Calculated properties

crystal & space group & system & theory & result & measured \\
\hline
wurtzite ZnS & P63mc & - & PET-OMat-S (machine-learned potential) & lattice thermal conductivity (κ_xx + κ_yy + κ_zz)/3 at 300 K 32.04 W/m-K; κ_L perpendicular to c at 300 K 31.68 W/m-K; κ_L along the c axis at 300 K 32.77 W/m-K; Tr(κ_L)/3 at 300 K with zero isotopic mass variance 35.17 W/m-K & ZnS (F-43m): thermal conductivity = 27 W/(m K) (m-ZnS grade); ZnS (sphalerite, F-43m): thermal conductivity = 26.6 W/(m K) (single crystal, 273 K); ZnS (wurtzite, P63mc): thermal conductivity = 27 W/(m K) (in the basal plane) \\
zinc-blende CdSe & - & pressure: 3 GPa & PET-OMat-S (machine-learned potential) & lattice thermal conductivity (κ_xx + κ_yy + κ_zz)/3 at 300 K 8.139 W/m-K; Tr(κ_L)/3 at 300 K with zero isotopic mass variance 8.431 W/m-K & CdSe (P63mc) at ambient pressure: thermal conductivity = 9 W/(m K) (295 K) \\
C & Fd-3m & at 16 GPa & GGA-PBEsol & lattice thermal conductivity (κ_xx + κ_yy + κ_zz)/3 at 300 K 2734 W/m-K; Tr(κ_L)/3 at 300 K with zero isotopic mass variance 3693 W/m-K & C (diamond, Fd-3m) at ambient pressure: thermal conductivity = 2000 W/(m K) (type I) \\
Al2InN3 & P-3m1 & - & PET-MAD-S 1.6 (machine-learned potential) & lattice thermal conductivity (κ_xx + κ_yy + κ_zz)/3 at 300 K 10.94 W/m-K; κ_L perpendicular to c at 300 K 11.14 W/m-K; κ_L along the c axis at 300 K 10.53 W/m-K; Tr(κ_L)/3 at 300 K with zero isotopic mass variance 10.95 W/m-K & - \\
antifluorite K2Se & Fm-3m & - & PET-OMAD-S+D3(BJ) (machine-learned potential) & lattice thermal conductivity (κ_xx + κ_yy + κ_zz)/3 at 300 K 3.489 W/m-K; Tr(κ_L)/3 at 300 K with zero isotopic mass variance 3.527 W/m-K & - \\
InAl2As3 & P3m1 & - & PET-OMat-S (machine-learned potential) & lattice thermal conductivity (κ_xx + κ_yy + κ_zz)/3 at 300 K 19.56 W/m-K; κ_L perpendicular to c at 300 K 23.19 W/m-K; κ_L along the c axis at 300 K 12.30 W/m-K; Tr(κ_L)/3 at 300 K with zero isotopic mass variance 19.58 W/m-K & - \\
magnesite (MgCO3) & - & (0001) biaxial strain, ε = -1% & PET-MAD-S 1.6+D3(BJ) (machine-learned potential) & lattice thermal conductivity (κ_xx + κ_yy + κ_zz)/3 at 300 K 19.45 W/m-K; κ_L perpendicular to c at 300 K 19.18 W/m-K; κ_L along the c axis at 300 K 19.98 W/m-K; Tr(κ_L)/3 at 300 K with zero isotopic mass variance 19.88 W/m-K & unstrained MgCO3 (R-3c): thermal conductivity = 7.32 W/(m K) (polycrystal, 99% dense, 308 K, steady state); unstrained MgCO3 (magnesite, R-3c): thermal conductivity = 5.83 W/(m K) (polycrystal, 298 K, average over crystal orientations), thermal conductivity = 5.84 W/(m K) (293 K) \\
TiNiSi & F-43m & +2.4% strain applied along the [001] axis & PET-OMat-S (machine-learned potential) & lattice thermal conductivity (κ_xx + κ_yy + κ_zz)/3 at 300 K 28.51 W/m-K; κ_L perpendicular to c at 300 K 29.23 W/m-K; κ_L along the c axis at 300 K 27.07 W/m-K; Tr(κ_L)/3 at 300 K with zero isotopic mass variance 32.38 W/m-K & - \\
3C-GaP & - & pressure: 0.5 GPa & PET-OMat-S (machine-learned potential) & lattice thermal conductivity (κ_xx + κ_yy + κ_zz)/3 at 300 K 100.9 W/m-K; Tr(κ_L)/3 at 300 K with zero isotopic mass variance 111.7 W/m-K & GaP (F-43m) at ambient pressure: thermal conductivity = 0.8 W/(cm K) \\
Be2C & Fm-3m & (001) biaxial strain, ε = +1.5% & PET-OMat-S (machine-learned potential) & lattice thermal conductivity (κ_xx + κ_yy + κ_zz)/3 at 300 K 90.40 W/m-K; κ_L perpendicular to c at 300 K 92.07 W/m-K; κ_L along the c axis at 300 K 87.04 W/m-K; Tr(κ_L)/3 at 300 K with zero isotopic mass variance 91.46 W/m-K & unstrained Be2C (CaF2 type, Fm-3m): thermal conductivity = 21 W/(m K); unstrained Be2C (Fm-3m): thermal conductivity = 20.9 W/(m K) (ceramic, 293 to 697 K, hot-pressed or sintered); unstrained Be2C (cubic, Fm-3m): thermal conductivity = 20.9 W/(m K) \\
AlBP2 & P-4m2 & pressure: 10 GPa & PET-OMAD-S (machine-learned potential) & lattice thermal conductivity (κ_xx + κ_yy + κ_zz)/3 at 300 K 90.70 W/m-K; κ_L perpendicular to c at 300 K 101.2 W/m-K; κ_L along the c axis at 300 K 69.75 W/m-K; Tr(κ_L)/3 at 300 K with zero isotopic mass variance 91.80 W/m-K & - \\
MgCdSe2 & P3m1 & - & PET-MAD-S 1.6+D3(BJ) (machine-learned potential) & lattice thermal conductivity (κ_xx + κ_yy + κ_zz)/3 at 300 K 7.862 W/m-K; κ_L perpendicular to c at 300 K 8.197 W/m-K; κ_L along the c axis at 300 K 7.191 W/m-K; Tr(κ_L)/3 at 300 K with zero isotopic mass variance 8.181 W/m-K & - \\
B1 LiF & - & pressure: 3 GPa & PET-OMAD-S (machine-learned potential) & lattice thermal conductivity (κ_xx + κ_yy + κ_zz)/3 at 300 K 18.94 W/m-K; Tr(κ_L)/3 at 300 K with zero isotopic mass variance 19.10 W/m-K & LiF (Fm-3m) at ambient pressure: thermal conductivity = 11.3 W/(m K) (300 K) \\
Ga2AlN3 & I-4m2 & - & PET-MAD-S 1.6 (machine-learned potential) & lattice thermal conductivity (κ_xx + κ_yy + κ_zz)/3 at 300 K 119.5 W/m-K; κ_L perpendicular to c at 300 K 134.0 W/m-K; Tr(κ_L)/3 at 300 K with zero isotopic mass variance 131.6 W/m-K & - \\
zinc-blende AlP & F-43m & - & PET-MAD-S 1.6 (machine-learned potential) & lattice thermal conductivity (κ_xx + κ_yy + κ_zz)/3 at 300 K 115.9 W/m-K; Tr(κ_L)/3 at 300 K with zero isotopic mass variance 115.9 W/m-K & thermal conductivity = 90 W/(m K) (zincblende, 298 K) \\
Li4SeS & P4/mmm & - & PET-OMat-S (machine-learned potential) & lattice thermal conductivity (κ_xx + κ_yy + κ_zz)/3 at 300 K 6.665 W/m-K; κ_L perpendicular to c at 300 K 7.135 W/m-K; κ_L along the c axis at 300 K 5.725 W/m-K; Tr(κ_L)/3 at 300 K with zero isotopic mass variance 6.965 W/m-K & - \\